Calculated properties

r²SCAN run on Sn2PbSi (R3m) finished: volume per atom = 32.7 Å^3/atom
PBEsol run on cubic NbW (Pm-3m) finished: electronic density of states near the Fermi level (within about 0.4 eV) = 0.682 states/eV per atom
r²SCAN run on rhombohedral Li2TaAsO6 (R3) finished: formation enthalpy = -2.28 eV/atom
EAM (force field) run on cubic W6PtAl (Pm-3) finished: isotropic aggregate VP = 5.230 km s⁻¹, S-wave velocity of the polycrystalline material = 2.768 km s⁻¹, elastic-constant Debye temperature TD = 360.3 K
r²SCAN run on TaNiSi (F-43m) finished: lowest optical phonon frequency at Γ (imaginary shown as negative) = 237.1 cm⁻¹
rVV10 run on cubic Sr2PbSnO6 (Fm-3m), keeping the Sr2TiSnO6 lattice finished: electron effective mass m* = 0.20 m₀
PBE+U run on MnZnTe3O8 (C2) finished: lattice parameter a = 13.01 Å, lattice parameter b = 5.394 Å, unit-cell parameter c = 12.01 Å, ∠(a, c) of the conventional cell = 98.80 °
PET-OMat-S (machine-learned potential) run on AgNi3Al4 (P4/mmm) finished: lowest optical phonon frequency at Γ (imaginary shown as negative) = 68.16 cm⁻¹
SevenNet-0+D3(BJ) (machine-learned potential) run on rhombohedral lithium bismuthate (R-3) finished: formation enthalpy = -1.31 eV/atom
SevenNet-l3i5 (machine-learned potential) run on cubic GdPtHgCd (F-43m) finished: G_VRH = 9.79 GPa, modulus of elasticity (Hill average) = 28.15 GPa, C11 = 83.81 GPa, C12 = 71.06 GPa, C44 = 13.05 GPa
PET-MAD-S 1.6 (machine-learned potential) run on cubic aluminum nitride (F-43m), under 3 GPa finished: volume per atom = 10.3 Å^3/atom [measured: AlN (P63mc) at ambient pressure: volume 10.43 Å³/atom (diffraction)]
LDA run on hexagonal Tl2VCS (P-6m2), nonmagnetic calculation finished: lattice parameter a = 3.422 Å, unit-cell parameter c = 9.236 Å, density = 8.933 g cm⁻³, ⟨dNN⟩ = 2.422 Å
PBE run on orthorhombic YScGaN3 (Imm2), keeping the YScInN3 lattice finished: calculated smallest valence-to-conduction band gap at the same k-point = 1.419 eV
rigid-ion Morse (force field) run on cubic stannic oxide (Fd-3m) finished: bulk modulus B0 = 76 GPa [measured: SnO2 (cassiterite, P42/mnm): bulk modulus 200 GPa (isothermal)]
r²SCAN+rVV10 run on orthorhombic silicon diselenide (Ibam) finished: volume per atom = 27.9 Å^3/atom [measured: volume 28.25 Å³/atom (diffraction)]
PBE+U run on Cu2FeSiTe4 (Fmm2), +0.8% biaxial strain in the (001) plane finished: maximum local spin moment = 3.538 Bohr magnetons
PBE run on orthorhombic TiSnO4 (Pmma) finished: formation enthalpy = -2.14 eV/atom
LDA run on fluorite-type PtAl2 (Fm-3m) finished: volume per atom = 16.8 Å^3/atom [measured: volume 17.20 Å³/atom (diffraction)]
HSE06 run on orthorhombic HfGeSi2O8 (Pmmm) finished: calculated E_gap = 3.55 eV
PBE run on CoSi (Fm-3m) finished: formation enthalpy = 0.09 eV/atom [measured: CoSi (P213): formation enthalpy -100 kJ/mol (298 K)]
PBE run on triclinic lithium manganese(III) oxide (P-1) finished: volume per atom = 9.5 Å^3/atom [measured: LiMnO2 (Pmmn): volume 9.23 Å³/atom (diffraction)]
PBEsol run on rhombohedral Hf2CO (R-3m) (remark: doubtful: it includes the strain energy of another functional's geometry) finished: formation enthalpy = -1.88 eV/atom
PBE+D3(BJ) run on tetragonal CsRbPb2Cl6 (P4/mmm) finished: calculated E_gap = 1.97 eV
PBE+D3(BJ) run on trigonal Bi2TeSe (P3m1), -1% biaxial strain parallel to (0001) finished: out-of-plane strain ε⊥ for the (0001) orientation = 1.109 %